Calculated properties

| compound | space group | case | measured | method | remark | result |
|---|---|---|---|---|---|---|
| rhombohedral RbBiSTe | R3m | constrained to the CsBiSTe lattice | - | DD-PBE0 | - | computed electronic band gap 1.98 eV |
| monoclinic ScBiSe3 | P21/m | - | - | GLLB-SC | - | electron effective mass 0.87 m_e |
| tetragonal Rb6Au4BrCl | I4/mmm | - | - | r2SCAN+D4 | doubtful: it includes the strain energy of another functional's geometry | ΔEf -0.88 eV/atom |
| cubic LiMgHgP | F-43m | - | - | DFT-HSE06 | - | ΔEf -0.32 eV/atom |
| orthorhombic Zn3Se2S | Cmc21 | - | - | DFT (LDA) | - | computed electronic band gap 1.37 eV |
| tetragonal Hf3SnO8 | I-42m | - | - | DFT-PBEsol | - | atomic volume 11.1 Å³/atom |
| tetragonal AgCu2PSe4 | I-42m | - | - | DFT-r2SCAN | - | hole effective mass mh* harmonically averaged over directions 0.204 m_e |
| HfW3B4 | Pmm2 | - | - | DFT-PBEsol | - | atomic volume 10.7 Å³/atom |
| hexagonal close-packed Mn | - | - | - | DFT (LDA) | - | average DOS within approximately ±0.2 eV of the Fermi level 1.306 states/eV per atom; Fermi-surface average of vF 3.349 10⁵ m/s |
| Ti4TaRh3 | P4/mmm | on the lattice of Ti4TaCu3 | - | DFT-r2SCAN | - | softest optical mode frequency at q = 0 (negative if unstable) 54.98 cm-1 |
| tetragonal Cu2ScGaS4 | I-4 | - | - | DFT (LDA) | doubtful | hole effective mass mh* harmonically averaged over directions 2.512 m_e |
| cubic W6PtGa | Pm-3 | - | - | DFT-PBEsol | - | Voigt–Reuss–Hill shear modulus 139.8 GPa; Young's modulus E in the Hill approximation 362.9 GPa; C11 594.2 GPa; C12 153.1 GPa; C44 102.1 GPa; Poisson's ratio from the Hill-averaged bulk and shear moduli 0.298 |
| tetragonal Li2IBr | I-42d | - | - | DFT-PBEsol | - | atomic volume 27.9 Å³/atom |
| Be2Zn2STe3 | P-4m2 | - | - | DD-RSH-CAM | - | computed electronic band gap 2.53 eV |
| tetragonal CoNi5 | P4/mmm | +1.6% axial strain along [110] at fixed cross-section | - | MACE-MPA-0 (machine-learned potential) | - | E(ε) − E(0) 2.481 meV per atom; uniaxial stress σ (positive in tension) 4.466 GPa |
| monoclinic CdSnSiO5 | C2/c | under an applied pressure of 8 GPa | - | MGGAC | - | computed electronic band gap 3.84 eV |
| tetragonal In2GaP2Sb | I-4m2 | under an applied pressure of 1 GPa | - | DFT-PBEsol | - | softest optical mode frequency at q = 0 (negative if unstable) 36.75 cm-1; average lattice thermal conductivity at 300 K 9.480 W/(m K); κ_lat ⊥ c at 300 K 11.36 W/(m K); average κL at 300 K (isotopically pure) 9.566 W/(m K) |
| Pb3Sn3Se2Te4 | C2/m | - | - | DFT-r2SCAN | - | softest optical mode frequency at q = 0 (negative if unstable) -35.82 cm-1 |
| rhombohedral Cs3Rb2CuSb2 | R-3m | - | - | DFT-HSE06 | - | computed electronic band gap 1.60 eV |
| monoclinic CrAuTe4 | P2/m | - | a = 5.477, b = 4.017, c = 7.369 Å (monoclinic P2/m, diffraction, on the paper's own axes) | DFT-r2SCAN | not the ground state | lattice parameter a 5.612 Å; lattice parameter b 4.039 Å; c-axis lattice parameter 7.593 Å; density 7.326 g/cm3; mean nearest-neighbor separation 2.729 Å; β (conventional cell) 91.03 ° |
| rhombohedral La3Zn3Si2Ge | R32 | - | - | DFT-PBEsol | - | vL (polycrystal) 5.088 km/s; vt (polycrystal) 3.120 km/s; Debye temperature from elastic wave velocities 366.0 K |
| cubic NiAl2 | Fm-3m | - | - | rSCAN | - | ΔEf -0.47 eV/atom |
| orthorhombic Li2ZnI4 | Cmmm | - | - | r2SCAN+D3(BJ) | - | electron effective mass 0.42 m_e |
| ScZn2 | P6/mmm | -2% biaxial strain in the (0001) plane | - | DFT (LDA) | without LO-TO splitting | top zone-centre optical mode 278 cm-1 |
| TlMgInCl6 | P312 | - | - | DFT-PBEsol | - | incompressibility 21 GPa |
| rhombohedral Ni3C | R-3c | -1.2% (0001) biaxial strain | - | DFT-HSE06 | - | average DOS within approximately ±0.2 eV of the Fermi level 0.380 states/eV per atom; E(ε) − E(0) 2.525 meV per atom; mean in-plane stress (negative in compression) -3.719 GPa |
| hexagonal Hf4AlSiC2 | P-6m2 | - | - | MACE-MPA-0 (machine-learned potential) | - | Voigt–Reuss–Hill shear modulus 95.98 GPa; Young's modulus E in the Hill approximation 237.3 GPa; C11 266.2 GPa; C12 89.32 GPa; C13 92.87 GPa; C33 267.2 GPa |
| Co2FeAl | Fm-3m | -1.2% uniaxial strain along [001] | - | DFT-HSE06 | without LO-TO splitting | top zone-centre optical mode 356 cm-1 |
| orthorhombic Zr2ZnIn | Pmmm | - | - | HISS | - | softest optical mode frequency at q = 0 (negative if unstable) 119.1 cm-1 |
| monoclinic Pb2ZnSn3S6 | C2/m | - | - | SevenNet-l3i5 (machine-learned potential) | - | incompressibility 23 GPa |
| AlB2-type CrB2 | P6/mmm | +2.25% shear strain between [1-100] and [11-20] | - | DFT-r2SCAN | - | total magnetic moment per atom 0.67 μ_B/atom |
| monoclinic B4N2AsP | Pm | - | - | DFT-PBEsol | - | atomic volume 9.0 Å³/atom |